| Compound | Space group | System | observed | Method | Remark | Result |
|---|---|---|---|---|---|---|
| orthorhombic LaO<sub>2</sub> | Immm | - | - | PBEsol | without LO-TO splitting | top optical phonon 885 cm⁻¹ |
| hexagonal NiSn | P6<sub>3</sub>/mmc | same cell size and shape as PtSn | - | HISS | without LO-TO splitting | top optical phonon 165 cm⁻¹ |
| AgMnSe2 | I-42d | - | - | PBEsol | not the ground state | volume 23.2 Å³ per atom |
| rhombohedral Ta<sub>2</sub>AlC | R3m | same cell size and shape as Ta<sub>2</sub>InC | - | r2SCAN | without LO-TO splitting | top optical phonon 614 cm⁻¹ |
| N | P-1 | - | N2 (Pa-3): highest zone-centre phonon 2328 cm⁻¹ (Raman) | r2SCAN+D3(BJ) | doubtful: the differences between the cells may be largely numerical noise or rounding; without LO-TO splitting | top optical phonon 2415 cm⁻¹ |
| monoclinic Sc<sub>6</sub>S<sub>2</sub>Se<sub>2</sub>Te<sub>5</sub> | C2/m | - | - | r2SCAN | doubtful | mean electron mass 0.60 electron masses |
| monoclinic CsCdAs | C2/m | - | - | PET-MAD-S 1.6 (machine-learned potential) | doubtful: it relaxed to a cell whose proportions differ from the given one's by over 8% | shear modulus (Hill average) 10.15 GPa; Young's modulus (Hill average) 25.80 GPa; Poisson's ratio (Hill average) 0.271; longitudinal speed of sound in a polycrystal 2.615 km/s; transverse speed of sound in a polycrystal 1.466 km/s; elastic Debye temperature 145.1 K |
| Mg2Cd2TeS3 | Cm | - | - | r2SCAN | - | mean electronic relative permittivity 5.017; long-wavelength refractive index (mean over directions) 2.240 |
| orthorhombic Ag<sub>10</sub>PtAu | Fmmm | - | - | PET-OMat-S (machine-learned potential) | - | transverse speed of sound in a polycrystal 1.488 km/s; elastic Debye temperature 192.4 K |
| cubic Zr<sub>6</sub>AuAg | Pm-3 | - | - | MACE-MPA-0 (machine-learned potential) | - | lowest optical phonon at the zone centre (negative if imaginary) 81.78 cm⁻¹ |
| monoclinic Be<sub>2</sub>Si<sub>2</sub>BiSb<sub>3</sub> | C2 | - | - | PET-OMAD-S (machine-learned potential) | - | shear modulus (Hill average) 33.44 GPa; Young's modulus (Hill average) 83.48 GPa; highest zone-centre vibration of the computed cell 501.0 cm⁻¹; energy of mixing from BeSiSb2 and BeSiBi2 in the I-42d structure 2.404 meV/atom; Poisson's ratio (Hill average) 0.248; longitudinal speed of sound in a polycrystal 4.282 km/s |
| anti-rutile Ti<sub>2</sub>N | - | biaxially strained by -3% in the (110) plane, cell otherwise fixed | - | GFN1-xTB (tight binding) | without LO-TO splitting | top optical phonon 440 cm⁻¹ |
| monoclinic Pb<sub>2</sub>Cd<sub>2</sub>S<sub>3</sub>Te | Cm | - | - | HSE06 | - | computed smallest direct gap 1.720 eV |
| palmierite-type Sr<sub>3</sub>V<sub>2</sub>O<sub>8</sub> | - | +1.5% biaxial strain parallel to (10-10) | - | r2SCAN | without LO-TO splitting | top optical phonon 886 cm⁻¹ |
| rhombohedral Rb<sub>3</sub>CrO<sub>3</sub>F<sub>3</sub> | R3 | - | - | CHGNet 0.3.0+D3(BJ) (machine-learned potential) | without LO-TO splitting | top optical phonon 846 cm⁻¹ |
| tetragonal SrMgPtGe<sub>2</sub> | I-4m2 | +0.75% biaxial strain parallel to (001) | - | HSE12 | - | lowest optical phonon at the zone centre (negative if imaginary) 72.78 cm⁻¹ |